1. monoclinic BiSb3S6 [P21/m]: r2SCAN+rVV10 theoretical bandgap energy 0.98 eV
2. Bi2Te3 [R-3m]: HSE06+D3 theoretical bandgap energy 0.63 eV [experimental value: band gap = 0.13 eV (tetradymite-type, 300 K)]
3. ScMnSi [P-62m]: SCAN theoretical bandgap energy 0.00 eV
4. monoclinic Ca8Gd15CuO32 [C2/m]: HSE06 theoretical bandgap energy 2.17 eV
5. triclinic Li6Zn6SbO4(AsO4)5 [P1]: DD-r2SCANH with spin-orbit coupling theoretical bandgap energy 6.83 eV
6. monoclinic Sr3Sc2N4 [C2/c]: HSE06 theoretical bandgap energy 3.05 eV
7. monoclinic LiCa2IBr2ClF [P21/m]: HSE06 theoretical bandgap energy 4.49 eV
8. ZnBe3Te4 [I-42m]: DD-RSH-CAM with spin-orbit coupling theoretical bandgap energy 2.64 eV
9. cubic Y3Pd6Al2 [Im-3m]: r²SCAN theoretical bandgap energy 0.00 eV
10. rhombohedral TlSnF3 [R3c]: r²SCAN theoretical bandgap energy 3.47 eV
11. hexagonal Bi2Se3 [P63mc]: HSE06 theoretical bandgap energy 0.73 eV [experimental value: Bi2Se3 (tetradymite type, R-3m): band gap = 0.28 eV]
12. Sb8O9 [R3m]: r2SCAN+rVV10 theoretical bandgap energy 2.12 eV
13. RbGaSe2 [C2/c]: HSE06 theoretical bandgap energy 2.92 eV
14. LuY2PtC [Cmcm]: r²SCAN theoretical bandgap energy 0.00 eV
15. trigonal Bi2Sn2S5 [P-3m1]: HSE06+D3 theoretical bandgap energy 0.60 eV
16. tetragonal Tb2Ge2O7 [P41212]: HSE06 (remark: 4f levels left out) theoretical bandgap energy 5.75 eV
17. tetragonal GaSi2P3 [P4/m]: HSE06 theoretical bandgap energy 1.11 eV
18. monoclinic Nb17V16Ge15 [Cm]: r²SCAN theoretical bandgap energy 0.00 eV
19. monoclinic ZnSc5GaAl4O16 [P2/m]: HSE06 theoretical bandgap energy 4.70 eV
20. tetragonal Bi2HgO2S2 [P-4m2]: r²SCAN theoretical bandgap energy 0.88 eV
21. tetragonal Sr2Ru2Al2B [I4/mmm]: r²SCAN theoretical bandgap energy 0.00 eV
22. KYCdTe3 [Cmcm]: HSE06 theoretical bandgap energy 2.28 eV
23. BaAlAsO [Cmcm]: HSE06 theoretical bandgap energy 0.73 eV
24. cubic Hg3Ge17 [Fd-3m]: HSE06 theoretical bandgap energy 0.62 eV
25. monoclinic Ba2CaB2N4 [P21/c]: HSE06 theoretical bandgap energy 3.60 eV
26. rhombohedral KBa3CuTe4 [R3m]: r²SCAN theoretical bandgap energy 1.22 eV
27. tetragonal TlNi2S2 [I4/mmm]: r²SCAN theoretical bandgap energy 0.00 eV [experimental value: band gap = 0 eV (ThCr2Si2-type tetragonal, metallic, no gap)]
28. orthorhombic SiS2: DD-r2SCANH theoretical bandgap energy 4.82 eV
29. SnGe9 [P2/c]: r2SCAN+rVV10 theoretical bandgap energy 0.16 eV [experimental value: Ge0.9Sn0.1 (alloy, Fd-3m): smallest direct gap = 0.53 eV (film, 59 nm, 82 K, photovoltage spectroscopy)]
30. monoclinic ZnTaNbO6 [C2/m]: r2SCAN0 theoretical bandgap energy 5.42 eV
31. HgAs2O6 [P-31m]: r2SCAN+D4 theoretical bandgap energy 1.54 eV
32. HfGe2O6 [P42/mnm]: HSE06 theoretical bandgap energy 4.37 eV